With r²SCAN, we obtain for Co3Si [P6_3/mmc, #194] a bulk modulus B of 219 GPa. Calculations on rutile vanadium dioxide [P4_2/mnm, #136] with r²SCAN+U yield a bulk modulus B of 264 GPa. Experiment gives VO2 (monoclinic M1, P21/c) a bulk modulus of 213 GPa (300 K, high-pressure powder XRD). Calculations on bismuth titanate [I4/mmm, #139] with r²SCAN yield a bulk modulus B of 140 GPa. Calculations on barium hexafluoronickelate(IV) [R-3m, #166] with r²SCAN+U yield a bulk modulus B of 59 GPa. Calculations on Ba3VO5 [I4/mcm, #140] with r²SCAN+U yield a bulk modulus B of 77 GPa. Calculations on Sr3W2O9 [R-3c, #167] with r²SCAN yield a bulk modulus B of 83 GPa. With r²SCAN, we obtain for PdHfF6 [Fm-3m, #225] a bulk modulus B of 83 GPa. Calculations on Na5Al3F14 [P4/mnc] with r²SCAN yield a bulk modulus B of 53 GPa. With r²SCAN, we obtain for Ba3CaSn2O6 [P-3m1, #164] a bulk modulus B of 67 GPa. Calculations on sodium zinc pyrophosphate [P4_2/mnm, #136] with r²SCAN yield a bulk modulus B of 58 GPa. Calculations on LaNb4O6 [P4/mmm] with r²SCAN (remark: In frozen waves, with the same functional and other k-points, the mode nearest to the one at 116 cm⁻¹ lies at 137, so that frequency is doubtful) yield a bulk modulus B of 214 GPa. With r²SCAN+rVV10, we obtain for CsSn2Cl5 [I4/mcm] a bulk modulus B of 15 GPa. With r²SCAN+rVV10, we obtain for molybdenum trioxide [Cmcm, #63] a bulk modulus B of 38 GPa. Calculations on Ba4Zr3TiO12 [I4mm, #107] with r²SCAN yield a bulk modulus B of 154 GPa. Calculations on In2WO4 [P-3m1, #164] with r²SCAN+U yield a bulk modulus B of 26 GPa. With r²SCAN, we obtain for Ba2Al2O5 [Imma, #74] a bulk modulus B of 128 GPa. With r²SCAN, we obtain for Sr4Bi6O19 [I23] a bulk modulus B of 54 GPa. With r²SCAN, we obtain for Rh6Sn4B [P6_3/mmc, #194] a bulk modulus B of 162 GPa. With r²SCAN, we obtain for Ta8CN7 [Fm-3m, #225] a bulk modulus B of 341 GPa. With r²SCAN, we obtain for Pb5Zr3Ti2O15 [Cmm2] a bulk modulus B of 106 GPa. Calculations on h-tungsten trioxide [P6_3/mcm, #193] with r²SCAN yield a bulk modulus B of 140 GPa. Measurements on WO3 (P21/c) find a bulk modulus of 27 GPa. With r²SCAN, we obtain for calcium orthovanadate [C2/m, #12] a bulk modulus B of 68 GPa. Measurements on Ca3V2O8 (trigonal whitlockite-related, R3c) find a bulk modulus of 69 GPa (296 K, high-pressure synchrotron powder XRD). With r²SCAN+rVV10, we obtain for Ge3As2Se6 [R-3m, #166] a bulk modulus B of 45 GPa.